First-principles data

1. scandium digermanide (Cmcm): r²SCAN lowest optical phonon at the zone centre (negative if imaginary) 86.18 cm⁻¹
2. caesium hexafluoroosmate(V) (R-3m), +2.4% shear strain between [1-100] and [11-20]: r2SCAN+D3(BJ) net magnetic moment 0.4 μB per atom
3. GeSi3 (I-42d), +1.5% uniaxial strain along [100]: r²SCAN energy relative to the unstrained cell 1.877 meV/atom, uniaxial stress, positive in tension 1.954 GPa
4. ReHf (Pm-3m): SevenNet-0 (machine-learned potential) shear modulus (Hill average) 38.65 GPa, Young's modulus (Hill average) 109.0 GPa, elastic constant C11 250.1 GPa, elastic constant C12 179.9 GPa, elastic constant C44 41.20 GPa, Poisson's ratio (Hill average) 0.411
5. AuMg₂N (R-3m): PBEsol elastic constant C13 67.49 GPa, elastic constant C33 138.4 GPa, elastic constant C44 29.52 GPa, Poisson's ratio (Hill average) 0.328, longitudinal speed of sound in a polycrystal 4.368 km/s, transverse speed of sound in a polycrystal 2.210 km/s
6. Hg₂LiBSe₄ (I-4), +1.5% biaxial strain in the (001) plane: optB88-vdW volume 24 Å³ per atom
7. MnNi2Al (Fm-3m): r²SCAN density 6.901 g/cm³, mean distance to the nearest neighbour 2.497 Å, lattice constant a 5.767 Å, mean distance from the Ni site to its 8 nearest neighbours 2.497 Å [experiment: a = 5.818 Å (powder, X-ray diffraction)]
8. LaRb₃Br₆ (R-3): DSH calculated smallest direct gap 7.828 eV
9. Ga₃AlInCuO₈ (R3m): BEEF-vdW (remark: doubtful: it includes the strain energy of another functional's geometry) formation energy -1.8 eV per atom
10. Ga₃SeS₂ (P-1): PET-OMat-S+D3(BJ) (machine-learned potential) shear modulus (Hill average) 21.29 GPa, Young's modulus (Hill average) 52.67 GPa, highest zone-centre vibration of the computed cell 340.8 cm⁻¹, energy of mixing from GaS and GaSe in the R-3m structure 3.061 meV/atom, Poisson's ratio (Hill average) 0.237
11. Cs3F2Cl (P-3m1): r²SCAN (remark: without LO-TO splitting) highest zone-center phonon frequency 205 cm⁻¹
12. alpha′-Ag3In (Pm-3m): PBEsol lowest optical phonon at the zone centre (negative if imaginary) 97.20 cm⁻¹
13. LaAlCO (R-3m): HSE06 calculated band gap 1.0 eV
14. SnCdCuAgSe₄ (I-4): PET-OMat-S (machine-learned potential) elastic constant C44 23.85 GPa, Poisson's ratio (Hill average) 0.346, longitudinal speed of sound in a polycrystal 3.591 km/s, transverse speed of sound in a polycrystal 1.742 km/s, elastic Debye temperature 194.2 K
15. Ta2NbIr (P4/mmm): LDA+SOC density of states within about 0.2 eV of the Fermi level 0.695 states/eV per atom, mean Fermi velocity 4.096 10⁵ m/s
16. SnAg₂BaS₂Se₂ (C2), +1% biaxial strain in the (001) plane: HSE06 (remark: without LO-TO splitting) highest zone-center phonon frequency 346 cm⁻¹
17. In₃SbS₂ (Immm), at 0.5 GPa: HSE06 calculated band gap 0.0 eV
18. ZnMg₄S₂SeTe₂ (Cm): r²SCAN mean distance from Zn to its 4 nearest neighbours 2.474 Å, mean distance from Mg to its 4 nearest neighbours 2.626 Å
19. InPd (P6₃/mmc): r²SCAN lowest optical phonon at the zone centre (negative if imaginary) 122.1 cm⁻¹
20. Sr₂TeF₂ (I4/mmm): r²SCAN lowest optical phonon at the zone centre (negative if imaginary) 83.89 cm⁻¹, mean lattice thermal conductivity at 300 K 4.315 W/(m K), lattice thermal conductivity across the c axis at 300 K 4.966 W/(m K), mean lattice thermal conductivity at 300 K with a single isotope of each element 4.376 W/(m K)
21. zinc-blende beryllium selenide (F-43m), +1.5% biaxial strain in the (001) plane: PET-OMat-S (machine-learned potential) energy relative to the unstrained cell 3.140 meV/atom, mean in-plane stress, positive in tension 1.952 GPa
22. molybdenum monoarsenide (P-6m2), -1% uniaxial strain along [0001]: r²SCAN calculated band gap 0.0 eV
23. VW (Cmme): LDA volume 14 Å³ per atom
24. CsRb3K2As2 (P3m1), +1% uniaxial strain along [0001]: r²SCAN energy relative to the unstrained cell 0.282 meV/atom, uniaxial stress, positive in tension 0.211 GPa